Relaxed structures from a DFT study of Fe on W's site in WSe2 (P63/mmc)

They can include metastable forms and reference structures, such as a clean host or a free molecule. Learned potentials proposed many of the starting structures, and made any amorphous part.

A periodic cell (FeSe36W17, charge -4), relaxed in DD-RSH-CAM with forces of up to 0.13 eV/Å left:
54
Lattice="9.9001 0 0 4.95 8.5737 0 0 0 13.1509" pbc="T T T"
Se 1.778 0.894 1.544
Se 8.127 0.9 1.548
Se 4.962 0.902 1.571
Se 8.294 6.598 1.649
Se 11.52 6.609 1.612
Se 4.956 6.655 1.633
Se 3.256 3.82 1.681
Se 6.621 3.838 1.664
Se 9.893 3.594 1.956
Fe 9.899 1.321 3.043
W 3.404 1.873 3.268
W 6.479 1.909 3.266
W 4.942 4.762 3.298
W 6.654 7.6 3.25
W 9.919 7.6 3.303
W 13.136 7.568 3.257
W 8.217 4.798 3.389
W 11.549 4.84 3.382
Se 1.625 1.017 4.811
Se 8.285 1.035 4.797
Se 3.3 3.787 4.947
Se 4.958 6.7 4.911
Se 4.962 0.922 4.99
Se 6.568 3.803 4.963
Se 8.236 6.729 4.973
Se 11.575 6.73 5.01
Se 9.89 3.964 5.118
Se 3.297 1.904 8.204
Se 6.602 1.899 8.197
Se 9.899 1.901 8.198
Se 4.949 4.764 8.196
Se 8.245 4.758 8.19
Se 11.543 4.756 8.181
Se 6.595 7.615 8.202
Se 9.903 7.617 8.204
Se 13.198 7.62 8.199
W 1.655 0.95 9.864
W 4.96 0.958 9.863
W 8.25 0.956 9.865
W 3.292 3.822 9.861
W 6.602 3.803 9.862
W 9.904 3.816 9.856
W 11.555 6.65 9.859
W 4.952 6.669 9.863
W 8.249 6.661 9.86
Se 3.299 1.908 11.52
Se 6.602 1.903 11.53
Se 9.901 1.903 11.523
Se 4.949 4.76 11.525
Se 8.246 4.754 11.524
Se 11.54 4.756 11.532
Se 6.6 7.615 11.524
Se 9.903 7.612 11.517
Se 13.195 7.616 11.525

A periodic cell (FeSe36W17, charge -4, net moment 4 μB), relaxed in DD-RSH-CAM with forces of up to 0.11 eV/Å left:
54
Lattice="9.9001 0 0 4.95 8.5737 0 0 0 13.1509" pbc="T T T"
Se 1.672 0.92 1.647
Se 4.958 0.928 1.596
Se 6.6 3.806 1.641
Se 9.894 3.829 1.641
Se 4.953 6.657 1.646
Se 8.261 6.665 1.628
Se 11.545 6.669 1.603
Se 8.225 0.929 1.653
Se 3.289 3.79 1.652
W 3.362 1.86 3.288
W 6.524 1.89 3.287
Fe 9.898 1.877 3.289
W 4.944 4.747 3.288
W 8.233 4.791 3.283
W 11.551 4.81 3.284
W 13.161 7.547 3.291
W 6.626 7.568 3.292
W 9.906 7.611 3.288
Se 1.679 0.918 4.934
Se 8.222 0.926 4.929
Se 3.287 3.791 4.922
Se 6.603 3.807 4.93
Se 9.895 3.811 4.916
Se 4.953 6.654 4.936
Se 8.264 6.659 4.948
Se 4.958 0.928 4.979
Se 11.543 6.664 4.973
Se 11.54 4.678 8.146
Se 3.288 1.888 8.201
Se 6.598 1.929 8.196
Se 9.909 1.883 8.189
Se 4.933 4.758 8.211
Se 8.26 4.758 8.215
Se 6.598 7.599 8.203
Se 9.939 7.62 8.24
Se 13.161 7.628 8.244
W 1.65 0.931 9.862
W 4.963 1.016 9.864
W 8.253 1.028 9.864
W 3.264 3.789 9.864
W 6.601 3.813 9.863
W 9.929 3.778 9.865
W 11.561 6.492 9.863
W 4.95 6.665 9.863
W 8.256 6.668 9.863
Se 3.287 1.888 11.526
Se 6.598 1.929 11.533
Se 9.911 1.881 11.539
Se 4.933 4.758 11.515
Se 8.259 4.759 11.512
Se 6.599 7.6 11.523
Se 9.941 7.618 11.485
Se 13.162 7.627 11.482
Se 11.542 4.68 11.581

A periodic cell (FeSe36W17, charge -4, net moment 4 μB), relaxed in DD-RSH-CAM with forces of up to 0.21 eV/Å left:
54
Lattice="9.9001 0 0 4.95 8.5737 0 0 0 13.1509" pbc="T T T"
Se 1.681 0.936 1.636
Se 4.96 0.948 1.593
Se 8.226 0.94 1.64
Se 3.291 3.808 1.648
Se 6.604 3.819 1.641
Se 9.901 3.852 1.634
Se 4.958 6.669 1.639
Se 8.264 6.681 1.627
Se 11.547 6.687 1.6
W 3.366 1.879 3.285
W 6.528 1.902 3.284
Fe 9.898 1.906 3.283
W 4.947 4.763 3.284
W 8.237 4.805 3.283
W 11.556 4.83 3.283
W 6.626 7.585 3.286
W 9.909 7.631 3.284
W 13.168 7.563 3.285
Se 1.682 0.935 4.933
Se 8.228 0.939 4.928
Se 3.29 3.809 4.92
Se 6.605 3.82 4.926
Se 9.901 3.849 4.932
Se 4.958 6.669 4.931
Se 8.265 6.679 4.941
Se 4.96 0.946 4.976
Se 11.548 6.686 4.968
Se 3.295 1.933 8.196
Se 6.62 1.903 8.182
Se 9.906 1.908 8.212
Se 8.238 4.716 8.151
Se 4.959 4.766 8.206
Se 11.54 4.768 8.204
Se 6.615 7.619 8.213
Se 9.865 7.64 8.245
Se 13.197 7.619 8.203
W 1.676 0.98 9.859
W 4.975 1.044 9.861
W 8.252 0.958 9.86
W 3.306 3.826 9.859
W 6.624 3.795 9.86
W 9.873 3.829 9.861
W 8.231 6.541 9.86
W 4.958 6.672 9.859
W 11.552 6.668 9.859
Se 3.293 1.933 11.524
Se 6.622 1.903 11.54
Se 9.907 1.906 11.508
Se 4.958 4.766 11.513
Se 11.541 4.768 11.516
Se 6.616 7.62 11.505
Se 9.867 7.638 11.475
Se 13.197 7.618 11.515
Se 8.238 4.717 11.569

A periodic cell (FeSe36W17), relaxed in DD-RSH-CAM with forces of up to 0.21 eV/Å left:
54
Lattice="9.9001 0 0 4.95 8.5737 0 0 0 13.1509" pbc="T T T"
Se 4.954 0.958 1.619
Se 3.293 3.797 1.641
Se 6.642 3.799 1.642
Se 4.965 6.618 1.604
Se 8.27 6.703 1.599
Se 11.555 6.699 1.609
Se 9.907 3.847 1.674
Se 1.535 0.983 1.757
Se 8.403 0.997 1.771
W 3.326 1.9 3.288
W 6.574 1.9 3.287
Fe 9.93 2.107 3.284
W 4.964 4.746 3.288
W 8.271 4.838 3.287
W 11.547 4.808 3.288
W 6.585 7.502 3.287
W 13.236 7.514 3.285
W 9.905 7.641 3.287
Se 1.538 0.979 4.82
Se 8.402 0.995 4.801
Se 3.294 3.797 4.935
Se 6.643 3.798 4.932
Se 9.906 3.851 4.902
Se 4.956 0.956 4.956
Se 4.965 6.619 4.968
Se 8.271 6.704 4.974
Se 11.557 6.701 4.964
Se 3.309 1.907 8.206
Se 6.613 1.906 8.206
Se 9.911 1.909 8.206
Se 4.961 4.762 8.21
Se 8.261 4.766 8.209
Se 11.561 4.766 8.207
Se 6.61 7.626 8.208
Se 9.912 7.627 8.211
Se 13.213 7.626 8.207
W 1.665 0.962 9.863
W 4.966 0.964 9.862
W 8.269 0.962 9.863
W 3.315 3.816 9.863
W 6.618 3.815 9.863
W 9.917 3.817 9.862
W 4.967 6.676 9.862
W 8.266 6.677 9.863
W 11.569 6.677 9.862
Se 3.309 1.907 11.519
Se 6.613 1.906 11.519
Se 9.911 1.909 11.519
Se 4.961 4.762 11.515
Se 8.262 4.766 11.516
Se 11.561 4.766 11.517
Se 6.61 7.626 11.518
Se 9.913 7.626 11.515
Se 13.213 7.625 11.518

A periodic cell (FeSe36W17, net moment 2 μB), relaxed in DD-RSH-CAM with forces of up to 0.10 eV/Å left:
54
Lattice="9.9001 0 0 4.95 8.5737 0 0 0 13.1509" pbc="T T T"
Se 1.698 0.922 1.631
Se 4.972 0.948 1.61
Se 8.25 0.949 1.644
Se 3.292 3.808 1.65
Se 6.621 3.816 1.645
Se 9.902 3.874 1.634
Se 4.964 6.677 1.641
Se 8.278 6.689 1.604
Se 11.555 6.692 1.608
W 3.351 1.87 3.285
W 6.568 1.889 3.289
Fe 9.913 1.911 3.289
W 4.954 4.762 3.287
W 8.255 4.831 3.288
W 11.547 4.828 3.287
W 6.654 7.587 3.286
W 9.916 7.632 3.287
W 13.174 7.594 3.285
Se 1.694 0.924 4.937
Se 8.248 0.949 4.933
Se 3.293 3.806 4.923
Se 6.62 3.816 4.931
Se 9.902 3.877 4.943
Se 4.964 6.677 4.931
Se 4.969 0.947 4.964
Se 8.278 6.689 4.969
Se 11.557 6.693 4.965
Se 3.311 1.912 8.209
Se 6.613 1.911 8.209
Se 9.912 1.912 8.208
Se 4.961 4.769 8.209
Se 8.262 4.77 8.208
Se 11.562 4.769 8.208
Se 6.611 7.628 8.209
Se 9.912 7.628 8.212
Se 13.213 7.629 8.209
W 1.667 0.964 9.863
W 4.967 0.966 9.863
W 8.268 0.965 9.863
W 3.317 3.822 9.863
W 6.617 3.822 9.862
W 9.917 3.823 9.862
W 4.967 6.68 9.863
W 8.265 6.679 9.863
W 11.569 6.679 9.862
Se 3.311 1.912 11.517
Se 6.613 1.912 11.517
Se 9.912 1.913 11.517
Se 4.961 4.769 11.516
Se 8.261 4.769 11.516
Se 11.562 4.77 11.516
Se 6.612 7.628 11.517
Se 9.912 7.627 11.514
Se 13.212 7.629 11.517

A periodic cell (FeSe36W17, charge -1, net moment 1 μB), relaxed in DD-RSH-CAM with forces of up to 0.16 eV/Å left:
54
Lattice="9.9001 0 0 4.95 8.5737 0 0 0 13.1509" pbc="T T T"
Se 4.968 0.948 1.597
Se 9.903 3.957 1.607
Se 4.969 6.619 1.622
Se 8.271 6.711 1.6
Se 11.55 6.72 1.58
Se 1.666 0.902 1.654
Se 8.311 0.934 1.704
Se 3.268 3.788 1.665
Se 6.637 3.801 1.655
W 3.344 1.844 3.286
W 6.568 1.878 3.289
Fe 9.886 2.084 3.288
W 4.953 4.738 3.288
W 8.258 4.869 3.288
W 11.544 4.881 3.287
W 6.612 7.523 3.288
W 13.206 7.518 3.283
W 9.916 7.646 3.287
Se 1.665 0.899 4.918
Se 8.308 0.936 4.872
Se 3.267 3.787 4.909
Se 6.637 3.803 4.921
Se 4.967 6.621 4.949
Se 4.965 0.946 4.978
Se 9.905 3.959 4.969
Se 8.273 6.709 4.974
Se 11.555 6.724 4.992
Se 3.31 1.908 8.206
Se 6.614 1.907 8.207
Se 9.913 1.911 8.206
Se 4.961 4.763 8.207
Se 8.261 4.767 8.208
Se 11.562 4.767 8.206
Se 6.61 7.625 8.207
Se 9.912 7.627 8.21
Se 13.215 7.626 8.208
W 1.667 0.961 9.862
W 4.967 0.963 9.863
W 8.271 0.963 9.863
W 3.317 3.817 9.863
W 6.617 3.817 9.863
W 9.917 3.821 9.863
W 4.969 6.674 9.863
W 8.265 6.677 9.863
W 11.57 6.676 9.862
Se 3.31 1.907 11.52
Se 6.615 1.907 11.519
Se 9.914 1.91 11.52
Se 4.962 4.763 11.518
Se 8.261 4.767 11.517
Se 11.563 4.767 11.518
Se 6.611 7.625 11.518
Se 9.914 7.625 11.515
Se 13.215 7.625 11.517

A periodic cell (FeSe36W17, charge -1, net moment 3 μB), relaxed in DD-RSH-CAM with forces of up to 0.22 eV/Å left:
54
Lattice="9.9001 0 0 4.95 8.5737 0 0 0 13.1509" pbc="T T T"
Se 1.682 0.929 1.647
Se 4.971 0.947 1.603
Se 9.908 3.901 1.629
Se 4.963 6.653 1.629
Se 8.27 6.702 1.601
Se 11.562 6.705 1.605
Se 8.262 0.946 1.654
Se 3.283 3.795 1.662
Se 6.631 3.806 1.655
W 3.361 1.85 3.287
W 6.566 1.874 3.287
Fe 9.91 1.984 3.287
W 4.955 4.756 3.287
W 8.256 4.857 3.287
W 11.544 4.854 3.287
W 6.618 7.552 3.286
W 9.911 7.638 3.287
W 13.203 7.564 3.287
Se 1.682 0.93 4.926
Se 8.263 0.944 4.919
Se 3.283 3.795 4.913
Se 6.631 3.805 4.918
Se 9.907 3.901 4.946
Se 4.964 6.653 4.945
Se 4.971 0.946 4.971
Se 8.27 6.702 4.973
Se 11.562 6.704 4.969
Se 3.311 1.91 8.206
Se 6.614 1.91 8.207
Se 9.912 1.912 8.207
Se 4.961 4.766 8.208
Se 8.261 4.769 8.207
Se 11.562 4.768 8.206
Se 6.61 7.628 8.208
Se 9.912 7.629 8.21
Se 13.214 7.628 8.207
W 1.667 0.963 9.863
W 4.967 0.966 9.863
W 8.268 0.963 9.863
W 3.316 3.819 9.863
W 6.617 3.819 9.863
W 9.917 3.822 9.863
W 4.967 6.678 9.863
W 8.265 6.679 9.863
W 11.57 6.678 9.862
Se 3.31 1.909 11.52
Se 6.614 1.909 11.519
Se 9.913 1.911 11.519
Se 4.961 4.765 11.517
Se 8.261 4.768 11.517
Se 11.562 4.769 11.518
Se 6.611 7.627 11.518
Se 9.914 7.627 11.515
Se 13.214 7.627 11.518
